compound	space group	case	theory	remark	result	expt.
Sn4S5	I4/m	-	HSEsol	-	N(E) within ~0.2 eV of EF 0.332 states/eV per atom	-
Ge3As4	P-43m	on the lattice of Sn3As4	HSE06	-	computed band gap 0.34 eV	-
WAl3	No. 221	cell parameters taken from TiAl3	HSE06	-	lowest ω_opt(Γ) (< 0 if imaginary) 171.8 cm⁻¹	-
zircon ScVO4	-	at a pressure of 6 GPa	PBEsol	-	cell volume per atom 11.3 Å^3/atom	ScVO4 (I41/amd) at ambient pressure: volume 11.79 Å³/atom (296 K, diffraction)
Pt2Pd2CoNi3	No. 12	-	r2SCAN	-	heat of formation -0.07 eV/atom	-
CrLi8	I4/mmm	on the lattice of CrAu8	PBEsol+DMFT	-	computed band gap 0.00 eV	-
BiCuO4	Cmmm	-1% biaxial strain in the (001) plane	SCAN	-	N(E) within ~0.2 eV of EF 0.376 states/eV per atom	-
InGa2BP4	No. 8	-	PET-OMat-S (machine-learned potential)	-	cell volume per atom 19.6 Å^3/atom	-
CsLiS	No. 129	-	r2SCAN+D3(BJ)	-	cell volume per atom 25.5 Å^3/atom	-
HfZrCB	No. 123	-	PBEsol	-	elastic tensor component C13 90.06 GPa; elastic tensor component C33 438.3 GPa; elastic tensor component C44 112.5 GPa; Poisson's ratio (Hill) 0.235; polycrystalline P-wave velocity 6.456 km/s; polycrystalline shear wave velocity 3.798 km/s	-
CdPbSeTe	No. 156	-	r2SCAN	doubtful: it includes the strain energy of another functional's geometry	heat of formation -0.41 eV/atom	-
Au2HgSnS3Te	Cm	-	r2SCAN	without LO-TO splitting	highest optical phonon frequency at Γ 344 cm⁻¹	-
B4Al3NP6	No. 160	-	HSE06	-	computed band gap 0.46 eV	-
In3Ga3As4Sb2	No. 156	-	vdW-DF-cx	-	heat of formation -0.17 eV/atom	-
K2SrSnS4	I-42m	-4.5% biaxial strain in the (001) plane	DD-PBE0	-	computed minimum direct band gap 3.982 eV	-
ZrAlB4	Pmmm	1 + 1 superlattice	PBEsol	-	electron-phonon coupling parameter 0.316; electron mean free path at 300 K 17.59 nm	-
Lu4NbV3Si4	No. 121	-	r2SCAN	doubtful	spin polarisation near the Fermi level 13.13 %; maximum site-projected spin moment 0.643 μB	-
In5Ga3N8	Cm	-	PET-OMAD-S (machine-learned potential)	-	highest zone-center phonon frequency of the computed cell 636.5 cm⁻¹	-
Zr2Ta2CoIrSi4	C222	-	LDA	-	computed band gap 0.00 eV	-
Pd6InSn	Fm-3m	-	PBEsol	-	N(E) within ~0.2 eV of EF 0.632 states/eV per atom; Voigt–Reuss–Hill shear modulus 53.25 GPa; VRH-averaged elastic modulus E 145.2 GPa; elastic tensor component C11 215.3 GPa; elastic tensor component C12 157.0 GPa; elastic tensor component C44 79.68 GPa	-
AlMo5	No. 65	-	PBEsol	without LO-TO splitting	highest optical phonon frequency at Γ 369 cm⁻¹	-
Hf2VPt	No. 123	-	HSE06	-	heat of formation -0.54 eV/atom	-
MnFeNiGa	No. 216	at a pressure of 2.5 GPa	PBEsol+SOC	-	N(E) within ~0.2 eV of EF 0.628 states/eV per atom; maximum site-projected spin moment 2.762 μB; highest atom-resolved orbital moment mL in absolute value 0.021 μB	-
ordered K0.5Na0.5TaO3	No. 225	-	PBEsol	-	me* 0.39 m_0	-